r2SCAN meta-GGA run on Bi2O2(SO3) [P1, triclinic] (remark: signs depend on the cell's orientation) finished: piezoelectric strain coefficient d11 = -21.2 pC/N, piezoelectric strain coefficient d12 = -5.4 pC/N, piezoelectric strain coefficient d13 = 3.2 pC/N, piezoelectric strain coefficient d14 = -5.8 pC/N, piezoelectric strain coefficient d15 = 4.1 pC/N, piezoelectric strain coefficient d16 = 51.7 pC/N
r2SCAN+rVV10 and r2SCAN run on AuIn5Te8 [C2, monoclinic] (remark: signs depend on the cell's orientation) finished: piezoelectric strain coefficient d14 = -1.8 pC/N, piezoelectric strain coefficient d16 = -7.3 pC/N, piezoelectric strain coefficient d21 = -4.7 pC/N, piezoelectric strain coefficient d22 = 1.2 pC/N, piezoelectric strain coefficient d23 = 3.8 pC/N, piezoelectric strain coefficient d25 = -2.7 pC/N
r2SCAN meta-GGA run on SrBi4Si3O13 [P63, hexagonal] (remark: signs depend on the cell's orientation) finished: piezoelectric strain coefficient d14 = 7.9 pC/N, piezoelectric strain coefficient d15 = 3.5 pC/N, piezoelectric strain coefficient d31 = -0.8 pC/N, piezoelectric strain coefficient d33 = 13.2 pC/N
r2SCAN+rVV10 and r2SCAN run on C5H8LiNO4 [P1] (remark: signs depend on the cell's orientation) finished: piezoelectric strain coefficient d31 = 0.2 pC/N, piezoelectric strain coefficient d32 = -1.4 pC/N, piezoelectric strain coefficient d33 = 2.2 pC/N, piezoelectric strain coefficient d34 = -0.4 pC/N, piezoelectric strain coefficient d35 = 8.5 pC/N, piezoelectric strain coefficient d36 = -6.1 pC/N
r2SCAN meta-GGA run on InAl2N3 [Cc, monoclinic] (remark: signs depend on the cell's orientation) finished: piezoelectric strain coefficient d31 = 1.1 pC/N, piezoelectric strain coefficient d32 = 1.1 pC/N, piezoelectric strain coefficient d33 = -2.3 pC/N, piezoelectric strain coefficient d35 = -0.4 pC/N
r2SCAN+rVV10 and r2SCAN run on SrAg2TeSe [P3m1, trigonal] (remark: signs depend on the cell's orientation) finished: piezoelectric strain coefficient d15 = 9.9 pC/N, piezoelectric strain coefficient d22 = -3.9 pC/N, piezoelectric strain coefficient d31 = 0.5 pC/N, piezoelectric strain coefficient d33 = 0.7 pC/N
r2SCAN meta-GGA run on MgGeN2 (magnesium germanium nitride) [I-42d, tetragonal] (remark: signs depend on the cell's orientation) finished: piezoelectric strain coefficient d14 = 3.3 pC/N, piezoelectric strain coefficient d36 = 8.1 pC/N
r2SCAN meta-GGA run on HgBeS2 [Pmn21, orthorhombic] (remark: signs depend on the cell's orientation) finished: piezoelectric strain coefficient d15 = 1.9 pC/N, piezoelectric strain coefficient d24 = -11.4 pC/N, piezoelectric strain coefficient d31 = 3.1 pC/N, piezoelectric strain coefficient d32 = -0.1 pC/N, piezoelectric strain coefficient d33 = -0.9 pC/N
r2SCAN meta-GGA run on HoAuSn [F-43m] (remark: signs depend on the cell's orientation) finished: piezoelectric strain coefficient d14 = 7.3 pC/N
r2SCAN+rVV10 and r2SCAN run on brushite CaHPO4·2H2O (remark: signs depend on the cell's orientation) finished: piezoelectric strain coefficient d31 = 1.0 pC/N, piezoelectric strain coefficient d32 = 0.6 pC/N, piezoelectric strain coefficient d33 = -4.7 pC/N, piezoelectric strain coefficient d35 = 5.0 pC/N
r2SCAN meta-GGA run on NaCaSiO3(OH) [P21, monoclinic] (remark: signs depend on the cell's orientation) finished: piezoelectric strain coefficient d14 = 0.9 pC/N, piezoelectric strain coefficient d16 = -0.1 pC/N, piezoelectric strain coefficient d21 = 0.8 pC/N, piezoelectric strain coefficient d22 = -0.3 pC/N, piezoelectric strain coefficient d23 = 0.3 pC/N, piezoelectric strain coefficient d25 = 1.1 pC/N
r2SCAN meta-GGA run on ZnSe (zinc(II) selenide) [R3m, rhombohedral] (remark: signs depend on the cell's orientation) finished: piezoelectric strain coefficient d15 = -1.1 pC/N, piezoelectric strain coefficient d22 = 0.0 pC/N, piezoelectric strain coefficient d31 = -0.4 pC/N, piezoelectric strain coefficient d33 = 0.3 pC/N
r2SCAN meta-GGA run on ordered Ta1.8Nb0.2O5 [I-4, tetragonal] (remark: signs depend on the cell's orientation) finished: piezoelectric strain coefficient d14 = -0.2 pC/N, piezoelectric strain coefficient d15 = -1.7 pC/N, piezoelectric strain coefficient d31 = -0.6 pC/N, piezoelectric strain coefficient d36 = -1.5 pC/N
r2SCAN+rVV10 and r2SCAN run on SnHPO3 [Cc] (remark: signs depend on the cell's orientation) finished: piezoelectric strain coefficient d31 = 3.7 pC/N, piezoelectric strain coefficient d32 = 5.5 pC/N, piezoelectric strain coefficient d33 = 18.7 pC/N, piezoelectric strain coefficient d35 = 17.1 pC/N
r2SCAN meta-GGA run on SrAlSiN3 [P21] (remark: signs depend on the cell's orientation) finished: piezoelectric strain coefficient d34 = 3.5 pC/N, piezoelectric strain coefficient d36 = -3.7 pC/N
r2SCAN meta-GGA run on CuAu2PS4 [P1, triclinic] (remark: signs depend on the cell's orientation) finished: piezoelectric strain coefficient d31 = 2.0 pC/N, piezoelectric strain coefficient d32 = 1.9 pC/N, piezoelectric strain coefficient d33 = 0.5 pC/N, piezoelectric strain coefficient d34 = 7.5 pC/N, piezoelectric strain coefficient d35 = 1.6 pC/N, piezoelectric strain coefficient d36 = -8.3 pC/N
r2SCAN meta-GGA run on CuAl3As2Se2 [P-4m2] (remark: signs depend on the cell's orientation) finished: piezoelectric strain coefficient d15 = -0.2 pC/N, piezoelectric strain coefficient d31 = -0.1 pC/N
r2SCAN+rVV10 and r2SCAN run on Zr2Se3S3 [Pm] (remark: signs depend on the cell's orientation) finished: piezoelectric strain coefficient d31 = 0.1 pC/N, piezoelectric strain coefficient d32 = 0.1 pC/N, piezoelectric strain coefficient d33 = 0.8 pC/N, piezoelectric strain coefficient d35 = -0.4 pC/N
r2SCAN+rVV10 and r2SCAN run on Al2BiP [I-42d] (remark: signs depend on the cell's orientation) finished: piezoelectric strain coefficient d14 = 2.2 pC/N, piezoelectric strain coefficient d36 = 2.7 pC/N
r2SCAN+rVV10 and r2SCAN run on Mg3Se2S [Cc, monoclinic] (remark: signs depend on the cell's orientation) finished: piezoelectric strain coefficient d31 = 2.9 pC/N, piezoelectric strain coefficient d32 = 2.9 pC/N, piezoelectric strain coefficient d33 = -5.8 pC/N, piezoelectric strain coefficient d35 = -0.1 pC/N
r2SCAN+U+rVV10 and HSE06 run on VWSe2S2 [P-6m2, hexagonal] (remark: signs depend on the cell's orientation) finished: piezoelectric strain coefficient d22 = -1.2 pC/N
r2SCAN meta-GGA run on SrGeO3 [P212121] (remark: signs depend on the cell's orientation) finished: piezoelectric strain coefficient d14 = -3.5 pC/N, piezoelectric strain coefficient d25 = -0.9 pC/N, piezoelectric strain coefficient d36 = -3.8 pC/N
r2SCAN+rVV10 and r2SCAN run on Te2Se [P63mc, hexagonal] (remark: signs depend on the cell's orientation) finished: piezoelectric strain coefficient d15 = -148 pC/N, piezoelectric strain coefficient d31 = -1.5 pC/N, piezoelectric strain coefficient d33 = 16.6 pC/N
r2SCAN meta-GGA run on orthorhombic AGS (remark: signs depend on the cell's orientation) finished: piezoelectric strain coefficient d15 = 8.8 pC/N, piezoelectric strain coefficient d24 = 7.4 pC/N, piezoelectric strain coefficient d31 = 3.3 pC/N, piezoelectric strain coefficient d32 = 2.5 pC/N, piezoelectric strain coefficient d33 = -5.0 pC/N
r2SCAN meta-GGA run on IrSi3As2 [P1, triclinic] (remark: signs depend on the cell's orientation) finished: piezoelectric strain coefficient d31 = -0.6 pC/N, piezoelectric strain coefficient d32 = 0.2 pC/N, piezoelectric strain coefficient d33 = 0.3 pC/N, piezoelectric strain coefficient d34 = -0.3 pC/N, piezoelectric strain coefficient d35 = 0.1 pC/N, piezoelectric strain coefficient d36 = 0.2 pC/N
r2SCAN+U and HSE06 run on FeW3(PO4)6 [P1, triclinic] (remark: signs depend on the cell's orientation) finished: piezoelectric strain coefficient d21 = 1.3 pC/N, piezoelectric strain coefficient d22 = 0.4 pC/N, piezoelectric strain coefficient d23 = -2.8 pC/N, piezoelectric strain coefficient d24 = -2.0 pC/N, piezoelectric strain coefficient d25 = -1.9 pC/N, piezoelectric strain coefficient d26 = 1.6 pC/N
r2SCAN meta-GGA run on fresnoite (Ba2TiSi2O8) (remark: signs depend on the cell's orientation) finished: piezoelectric strain coefficient d15 = 43.9 pC/N, piezoelectric strain coefficient d31 = -1.0 pC/N, piezoelectric strain coefficient d33 = 7.5 pC/N; vs observed: piezoelectric coefficient d15 = 28 pC/N (fresnoite, tetragonal, single crystal), piezoelectric coefficient d31 = 5.1 pC/N (fresnoite, tetragonal, single crystal), piezoelectric coefficient d33 = 4 pC/N (roughly, by the IEEE standard method, on a single crystal)
r2SCAN+rVV10 and r2SCAN run on AgGaTeS [Cc] (remark: signs depend on the cell's orientation) finished: piezoelectric strain coefficient d31 = 1.6 pC/N, piezoelectric strain coefficient d32 = -1.7 pC/N, piezoelectric strain coefficient d33 = 0.8 pC/N, piezoelectric strain coefficient d35 = 5.0 pC/N
r2SCAN+rVV10 and r2SCAN run on wurtzite cadmium selenide [P63mc, hexagonal] (remark: signs depend on the cell's orientation) finished: piezoelectric strain coefficient d15 = -12.3 pC/N, piezoelectric strain coefficient d31 = -4.2 pC/N, piezoelectric strain coefficient d33 = 7.9 pC/N; vs observed: piezoelectric coefficient d15 = -10.51 pC/N (single crystal), piezoelectric coefficient d31 = -3.92 pC/N (single crystal), piezoelectric coefficient d33 = 7.8 pC/N (hexagonal, single crystal)
r2SCAN+rVV10 and r2SCAN run on La3MgAlSe7 [P63, hexagonal] (remark: signs depend on the cell's orientation) finished: piezoelectric strain coefficient d14 = -1.2 pC/N, piezoelectric strain coefficient d15 = 3.4 pC/N, piezoelectric strain coefficient d31 = 22.4 pC/N, piezoelectric strain coefficient d33 = -57.5 pC/N
r2SCAN+rVV10 and r2SCAN run on CaSn3S4 [Pm, monoclinic] (remark: signs depend on the cell's orientation) finished: piezoelectric strain coefficient d11 = -23.7 pC/N, piezoelectric strain coefficient d12 = 11.3 pC/N, piezoelectric strain coefficient d13 = 7.4 pC/N, piezoelectric strain coefficient d15 = -58.1 pC/N, piezoelectric strain coefficient d24 = -62.7 pC/N, piezoelectric strain coefficient d26 = -6.6 pC/N
r2SCAN+rVV10 and r2SCAN run on AgIn5Se8 [P-42m, tetragonal] (remark: signs depend on the cell's orientation) finished: piezoelectric strain coefficient d14 = -12.8 pC/N, piezoelectric strain coefficient d36 = -9.8 pC/N